Calculated properties

Within r2SCAN, LiTaO$_2$ (space group P6$_3$/mmc, No. 194) is found to have an E$_f$ of -2.59 eV atom⁻¹.
HgCdTeS (space group R3m, No. 160) was studied in r2SCAN+rVV10, where its E$_f$ equals -0.39 eV atom⁻¹.
B1 sodium bromide was studied in r2SCAN, where its E$_f$ equals -1.81 eV atom⁻¹. Experiment gives it a formation enthalpy of -361 kJ/mol, or -1.87 eV/atom (cubic, 298 K).
Within r2SCAN, Ba$_4$Cd$_3$Sn (space group R$\bar{3}$m, No. 166) is found to have an E$_f$ of -0.45 eV atom⁻¹.
Within r2SCAN, Na$_2$La(CO$_3$)(PO$_4$) (space group P2$_1$/m, No. 11) is found to have an E$_f$ of -2.53 eV atom⁻¹.
Rh3Ga (space group I4/mmm) was studied in r2SCAN, where its E$_f$ equals -0.35 eV atom⁻¹.
LaPd$_3$S$_4$ (space group Pm$\bar{3}$n, No. 223) was studied in r2SCAN, where its E$_f$ equals -1.12 eV atom⁻¹.
Within r2SCAN, cubic Laves phase ScCo$_2$ (spin-unpolarized) is found to have an E$_f$ of -0.13 eV atom⁻¹. Measurements on ScCo2 (Fd-3m) find a formation enthalpy of -97.5 kJ/mol (give or take 0.022, by direct synthesis calorimetry).
Within r2SCAN, NaScSi$_2$O$_6$ (space group C2/c, No. 15) is found to have an E$_f$ of -3.16 eV atom⁻¹.
Within r2SCAN, Au$_2$ZnGa$_2$ (space group P$\bar{3}$m1, No. 164) is found to have an E$_f$ of -0.17 eV atom⁻¹.
Within r2SCAN, Pr$_2$Co$_3$RuGe$_4$ (space group P$\bar{4}$m2, No. 115) is found to have an E$_f$ of -0.57 eV atom⁻¹.
Within r2SCAN, Ca$_2$NiWO$_6$ (space group P2$_1$/c, No. 14) is found to have an E$_f$ of -2.63 eV atom⁻¹.